| Crystal | Symmetry | Case | Theory | Remark | Result | experimental value |
|---|---|---|---|---|---|---|
| orthorhombic Mg3Se2S | Cmc2_1, #36 | - | PBEsol | - | calculated band gap Eg 2.73 eV | - |
| trigonal ordered In0.5Al0.5YN2 | P3m1, #156 | (11-20) surface plane, 9.0 Å thick film | RPBE | - | calculated band gap Eg 1.24 eV | - |
| orthorhombic CrB | Cmcm, #63 | (001) surface plane, 7.3 Å thick film | PBE | doubtful | surface formation energy 3.98 J m-2 | - |
| tetragonal ordered MgSn0.5Si0.5N2 | I-4, #82 | neutral Si_i, 32-atom simulation cell, with respect to the elemental phases | PBEsol+D3(BJ) | doubtful: it includes the strain energy of another functional's geometry | formation energy 4.01 eV | - |
| Mg3SSeTe | P3m1 | - | HSE06@PBE | - | calculated largest gap near EF 2.222 eV; calculated energy gap between occupied and unoccupied states 2.222 eV | - |
| cubic ordered SrZr0.5Ti0.5O3 | Fm-3m, #225 | - | r2SCAN | - | density ρ 5.228 g/cc; average nearest-neighbor distance 2.143 Å; a-axis lattice constant 8.048 Å; Sr–neighbour distance averaged over the 12 closest atoms 2.846 Å | - |
| monoclinic ordered Sn0.5Ge1.5SiN4 | Pm, #6 | Al_Ge (site 1 of 3), 11.1% Al substitution | LAK | - | calculated largest gap near EF 3.076 eV; calculated energy gap between occupied and unoccupied states 0.000 eV | - |
| MgZnO2 | R-3m | (10-10) surface, 5.3 Å film | PBE | - | average nearest-neighbor distance 1.928 Å; geometric slab thickness excluding atomic radii 5.808 Å; minimum distance between any two atoms 1.769 Å | - |
| orthorhombic TaTi2C3 | Immm, #71 | - | PBEsol | - | mean density of states in a window of roughly ±0.4 eV centred on EF 0.261 states/eV per atom; isotropically averaged Drude plasma energy 5.545 eV; orientation-averaged ρλ product 10.66 10⁻¹⁶ Ω m²; formation energy referenced to the Fm-3m phases of TaC and TiC -60.39 meV atom⁻¹ | - |
| rhombohedral Cs2HF | R-3m, #166 | (11-20) surface plane, 4.3 Å thick film | r2SCAN+D3(BJ) | doubtful | calculated direct band gap 2.982 eV | - |
| In2SbBi | P21/m | - | SevenNet-l3i5 (machine-learned potential) | - | ΔHf -0.02 eV atom⁻¹ | - |
| Ag2O3 | Fdd2 | - | r2SCAN | - | mean atomic volume 12.5 A^3/atom | volume = 12.36 Å³/atom (diffraction) |
| orthorhombic Ni2InBi | Pmn2_1, #31 | (100) surface plane, 6.0 Å thick film | PBEsol | - | average nearest-neighbor distance 2.549 Å; geometric slab thickness excluding atomic radii 4.544 Å; minimum distance between any two atoms 2.466 Å | - |
| monoclinic HSnPO3 | Cc, #9 | sheet, 2-layer-thick film | r2SCAN+rVV10 | - | electron affinity 2.21 eV | - |
| RbSrCO3F | - | (11-20) film, about 8 Å thick, with selenium in place of the outermost oxygen | HSE06@PBE | - | calculated band gap Eg 3.64 eV | - |
| monoclinic ordered Ga0.75Al0.25P0.75As0.25 | Cm, #8 | (010) surface plane, 9.8 Å thick film | PBE | - | ionization potential 5.32 eV | - |
| alpha-cristobalite-like CO2 | - | (001) surface plane, 8.5 Å thick film | MACE-MPA-0 (machine-learned potential) | - | surface formation energy -0.42 J m-2 | - |
| Sn2GeSeTe2 | P3m1 | (11-20) surface, 4.3 Å film | PBEsol | - | calculated direct band gap 0.841 eV | - |
| cubic Hf3N4 | I-43d, #220 | - | PET-OMat-S (machine-learned potential) | - | ΔHf -1.56 eV atom⁻¹ | - |
| rhombohedral ordered Sc0.75Al0.25N | R-3m, #166 | (11-20) surface plane, 7.8 Å thick film | SCAN | - | ionization potential 3.50 eV | - |
| SnGeSe2 | Pmc21 | sheet, 3 layers | rev-vdW-DF2 | doubtful | electron affinity 4.46 eV | - |
| ilmenite NiTiO3 | R-3, #148 | Fe_Ni, 25% Fe substitution | r2SCAN | not the ground state | a-axis lattice constant 5.044 Å; unit-cell parameter c 13.73 Å; average nearest-neighbor distance at the 6-coordinate dopant site 2.087 Å; per-atom volume change ΔV/V0 0.782 % | - |
| rhombohedral NaNbO3 | R3c, #161 | - | PBE | - | density ρ 4.420 g/cc; average nearest-neighbor distance 2.001 Å; a-axis lattice constant 5.540 Å; unit-cell parameter c 13.90 Å; Na–neighbour distance averaged over the 6 closest atoms 2.495 Å | a = 5.486, c = 13.73 Å (84 K, diffraction); NaNbO3 (orthorhombic, Pbcm): density = 4.55 g/cm³ |
| FeCo | - | (110) film, about 10 Å thick, with ruthenium in place of the outermost cobalt | PBEsol | - | vacuum work function 5.14 eV | - |
| cubic Ta6GaPb | Pm-3, #200 | neutral V_Pb, 32-atom simulation cell, with respect to the elemental phases | PBE | doubtful | formation energy 2.16 eV | - |
| cubic C | Fd-3m, #227 | - | PBEsol | - | mean atomic volume 5.6 A^3/atom | volume = 5.67 Å³/atom (293 K, diffraction) |
| ZrSiTe | P4/nmm | - | r2SCAN+D3(BJ) | - | mean atomic volume 22.3 A^3/atom | volume = 21.66 Å³/atom (295 K, diffraction) |
| ordered Sn0.5Si0.5S0.5Te0.75Se0.75 | - | sheet | PBE | doubtful: it includes the strain energy of another functional's geometry | E_mix (reference: SnSiSSe3 and SnSiSTe3 sheets of the same type) 8.361 meV atom⁻¹ | - |
| trigonal Ge3C | P3m1, #156 | (11-20) surface plane, 3.6 Å thick film | LDA | - | average nearest-neighbor distance 1.992 Å; geometric slab thickness excluding atomic radii 2.927 Å; minimum distance between any two atoms 1.849 Å | - |
| InSb-I | - | (110) surface plane, 11.5 Å thick film | optB88-vdW | - | ionization potential 4.53 eV | ionisation energy = 4.77 eV (single crystal, (110) face, photoelectric threshold) |
| beta-MoB | Cmcm, #63 | (001) surface plane, 7.7 Å thick film | r2SCAN | - | mean density of states in a window of roughly ±0.2 eV centred on EF 0.628 states/eV per atom | - |
| trigonal HfZr2N3 | P-3m1, #164 | (10-10) surface plane, 5.5 Å thick film | PET-MAD-S 1.6 (machine-learned potential) | - | surface formation energy 2.58 J m-2 | - |